* La24BiGa7O48 in Cm, #8: r2SCANh volume 15.9 Å³/atom
* Nd2SbO2 in I4/mmm, #139: r²SCAN volume 21.9 Å³/atom
* NiRhGe in Pnma: r²SCAN volume 12.8 Å³/atom
* Sc2N in Fd-3m, #227: r²SCAN volume 15.9 Å³/atom
* ZrSnS3 in Pnma: HSE06+D3 volume 22.5 Å³/atom; vs experiment: volume = 23.63 Å³/atom (295 K, diffraction)
* Ba16Zr3Ti12MoO48 in Cm, #8: r²SCAN volume 13.4 Å³/atom
* CuAlSnSe4 in I-4, #82: r2SCAN+rVV10 volume 24.6 Å³/atom
* YTe3 in Cmcm: rev-vdW-DF2 volume 29.9 Å³/atom